Li2SiSSe2 (Cmc21, no. 36); PBEsol; volume 21.4 Å³/atom
Al4SnSiS2 (I-4, no. 82); PET-OMat-S (machine-learned potential); volume 23.7 Å³/atom
YRhNiB2C (I-4m2, no. 119); r2SCAN; volume 11.5 Å³/atom
Ca2SSe (R-3m), -1.5% biaxial strain in the (0001) plane; rSCAN; volume 24.1 Å³/atom
Pb3Si5 (I-42m, no. 121); PBEsol; volume 26.7 Å³/atom
Al2O3 (C2/m); r2SCAN; volume 9.0 Å³/atom; vs lab value: Al2O3 (R-3c): volume 8.47 Å³/atom (diffraction)
Pd2InF8 (C2/m, no. 12), +1% uniaxial strain along [010]; r2SCAN; volume 13.7 Å³/atom
RbCsAuBi (Ama2, no. 40); mBEEF; volume 44.2 Å³/atom
CdZn2SeTe2 (P3m1, no. 156); PBEsol; volume 28.0 Å³/atom
Mg3Y4Al (P4/mmm, no. 123); rSCAN; volume 26.4 Å³/atom
SiC2N4 (Pn-3m, no. 224); LDA; volume 20.8 Å³/atom
TiCo2Ga (Fm-3m, no. 225); r2SCAN-L; volume 12.2 Å³/atom; vs lab value: volume 12.50 Å³/atom (diffraction)
Ca2Mg2AgAu3Zn2 (C2, no. 5); r2SCAN; volume 21.0 Å³/atom
CaCuO2 (P4/mmm, no. 123), -1.5% uniaxial strain along [110]; PBEsol; volume 11.4 Å³/atom
MgCo2B2 (I4/mmm, no. 139); PBEsol; volume 9.6 Å³/atom
Ga2AlAs3 (Cmc21, no. 36); PBEsol; volume 22.7 Å³/atom
V5Pd (Cmmm, no. 65), at 1.5 GPa; r2SCAN; volume 13.3 Å³/atom
Mg2Hf2As3P (Pm, no. 6); PBEsol; volume 19.6 Å³/atom
TiAg (Pmma, no. 51), +1.2% biaxial strain in the (010) plane; HSE03; volume 17.6 Å³/atom; vs lab value: unstrained TiAg (P4/mmm): volume 17.17 Å³/atom (diffraction)
Cd3Hg2ZnS6 (P3m1, no. 156); HISS+SOC; volume 24.2 Å³/atom
ZrCuSiAs-type LaZnAsO (P4/nmm); SevenNet-0 (machine-learned potential); volume 19.3 Å³/atom
GeBiTe3 (R-3), +3% uniaxial strain along [1-100]; HSE06+D3(BJ); volume 31.5 Å³/atom
CaCuSn (P4/nmm, no. 129); HSE06; volume 23.6 Å³/atom
FrBiBr6 (R-3, no. 148); r2SCANh+SOC; volume 37.6 Å³/atom
NaCl2 (I4/mmm); rev-vdW-DF2; volume 26.6 Å³/atom
PtN2 (Pa-3); PBEsol; volume 9.2 Å³/atom
silver metaantimonate (AgSbO3) (C2/m, no. 12); r2SCAN+D4; volume 14.0 Å³/atom; vs lab value: AgSbO3 (Fd-3m): volume 13.44 Å³/atom (298 K, diffraction)
ZrSe (P4/nmm, no. 129); HSE06; volume 20.4 Å³/atom
cadmium monoxide (CdO) (P63mc, no. 186); PBEsol; volume 16.1 Å³/atom; vs lab value: CdO (Fm-3m): volume 12.94 Å³/atom (diffraction)
MgZnO2 (P4/nmm, no. 129), at 1.5 GPa; PET-OMAD-S (machine-learned potential); volume 9.5 Å³/atom
Zn3CdIn2P2N8 (P1, no. 1); r2SCAN; volume 12.0 Å³/atom
alpha-tungstia (P4/ncc, no. 130), -1% biaxial strain in the (001) plane; PBEsol; volume 13.3 Å³/atom; vs lab value: unstrained WO3 (P4/ncc): volume 13.74 Å³/atom (diffraction)